First-principles data

Calculations on TlSnBr₃ [R3c] with DFT (PBEsol) yield a heat of formation of -0.90 eV per atom. With HSE06 hybrid DFT, we obtain for HfSeH2 [Pmn21] (-2% uniaxial strain along [100]) a cell volume per atom of 11.6 Å3/atom. With SCAN, we obtain for LiIBr₂ [P6₃/mmc] a hole conductivity effective mass (directional harmonic mean) of 1.113 m_0. Calculations on Cs₃Br₂Cl [Cmcm] with TASK yield a calculated lowest direct band-gap energy E_dir of 7.612 eV. Calculations on Cu₂Sn₂AsBiSb₂ [C2] with PET-MAD-S 1.6 (machine-learned potential) yield a B0 of 50 GPa. With HSE06 hybrid DFT, we obtain for Mo₂CSi [Pmm2] a B0 of 260 GPa. With DFT (PBEsol), we obtain for MgMoSe₄ [P2/c] (remark: without LO-TO splitting) a maximum zone-center phonon frequency (no LO-TO splitting) of 267 1/cm. With PBE0, we obtain for In₂O₃ (diindium trioxide) [C2/m] (-1.5% [100] uniaxial strain) a cell volume per atom of 12.1 Å3/atom. Experimentally, unstrained In2O3 (R-3c) has a volume of 12.61 Å³/atom (diffraction). With r2SCAN meta-GGA, we obtain for Sn₅SSe₃Te [R3m] (in the unit cell of Ge₅SSe₃Te) an avg. NN distance rNN of 2.871 angstrom and an average distance from the Sn site to its first coordination shell of 2.881 angstrom. With r2SCAN meta-GGA, we obtain for CuPt-ordered Ga₂PAs (remark: without LO-TO splitting) a maximum zone-center phonon frequency (no LO-TO splitting) of 356 1/cm. With SevenNet-0 (machine-learned potential), we obtain for NbW₃ [Immm] (pressure: 8 GPa) a lowest zone-center optical phonon frequency (negative if imaginary) of 81.12 1/cm. Calculations on SnGe₃RuP₄ [P1] with r2SCAN meta-GGA yield a hole conductivity effective mass (directional harmonic mean) of 1.123 m_0, a Γ-point frequency of the computational cell's topmost phonon branch of 398.7 1/cm and a mixing energy relative to Ge₄RuP₄ and Sn₄RuP₄ in the P1 structure of 35.34 meV atom⁻¹. Calculations on In3GaSe2S2 [R3m] (+1% biaxial strain in the (0001) plane) with rVV10 yield a strain energy per atom of 1.382 meV atom⁻¹ and an average in-plane stress (tensile positive) of 0.789 GPa. Calculations on SrIn₂I₄ [C2/m] with r2SCAN+rVV10 yield an a-axis lattice constant of 15.24 angstrom, a lattice parameter b of 4.736 angstrom, a cell parameter along the c axis of 10.35 angstrom, a mass density of 4.686 g/cc, an avg. NN distance rNN of 3.238 angstrom and an interaxial angle β in the conventional cell of 128.5 °. With HSE06 hybrid DFT, we obtain for ZrSeH₂ [R3m] a calculated band gap Eg of 0.90 eV. Calculations on Ag₂CdPbSe₂Te₂ [Fmm2] with DFT (PBEsol) yield a cell volume per atom of 30.7 Å3/atom.